DFT results

rev-vdW-DF2 predicts that TiMoZn4 (P4/mmm) has a volume of 14.6 Å³/atom.
rVV10 predicts that GeS (P21/m) has a volume of 24.8 Å³/atom. In experiments on GeS (Pnma), the volume is 20.54 Å³/atom (diffraction).
PBEsol gives FeBiTe (P21/c) a volume of 21.1 Å³/atom.
PET-MAD-S 1.6 (machine-learned potential) predicts that Ga2Al3P2Bi3 (R3m) has a volume of 27.0 Å³/atom.
PET-OMat-S (machine-learned potential) gives Ag3AuTeSe (R3) a volume of 24.8 Å³/atom.
PBEsol gives RhAg4 (I4/m) (-1.2% uniaxial strain along [001]) a volume of 15.9 Å³/atom.
vdW-DF-cx gives NbV2C2 (R-3m) a volume of 11.1 Å³/atom.
HSE06 predicts that V5Ge (Cmmm) has a volume of 13.1 Å³/atom.